DFT results

* BiNiO2F2 (C2/c, No. 15): PBE+U volume 13.3 Å³/atom
* InCl (I4/mmm): rev-vdW-DF2 density 3.715 g/cm³, mean distance to the nearest neighbour 2.888 Å, lattice constant a 4.370 Å, lattice constant c 14.07 Å, mean distance from the In site to its 2 nearest neighbours 3.009 Å; vs experimental value: InCl (P213): density = 4.19 g/cm³ (yellow form)
* zinc-blende GaN (F-43m, No. 216), 4 GPa: PET-OMat-S+D3(BJ) (machine-learned potential) volume 11.3 Å³/atom; vs experimental value: GaN (P63mc) at ambient pressure: volume = 11.52 Å³/atom (diffraction)
* ordered Sc0.5In0.25Ga0.25N (P2/m, No. 10): LDA formation energy -1.41 eV/atom
* PdPtNi2 (R-3m): EAM (force field) bulk modulus 178 GPa
* ordered Ga0.5Al0.5P0.5Sb0.5 (P3m1, No. 156): SevenNet-0 (machine-learned potential) volume 24.6 Å³/atom
* hafnium tungsten aluminum carbide Hf3W3Al2C4 (P3m1, No. 156): vdW-DF-cx volume 13.4 Å³/atom
* monoclinic InSe: LDA (remark: doubtful: it includes the strain energy of another functional's geometry) energy relative to the R3m structure 1.81 meV/atom
* CdTi2GeO6 (R3, No. 146): PBE lattice constant a 5.179 Å, lattice constant c 16.25 Å, density 4.971 g/cm³, mean distance to the nearest neighbour 1.971 Å
* strontium magnesium sulfide SrMgS2 (R-3m, No. 166), +2% uniaxial deformation along [11-20]: PBE lowest optical phonon at the zone centre (negative if imaginary) 120.1 cm⁻¹
* MnFe2Pt9 (P4/mmm): LDA net magnetic moment 1.03 μB/atom
* ordered W0.5Mo0.5O2 (P-6m2, No. 187), -0.5% uniaxial deformation along [1-100]: HSE06 calculated band gap 1.01 eV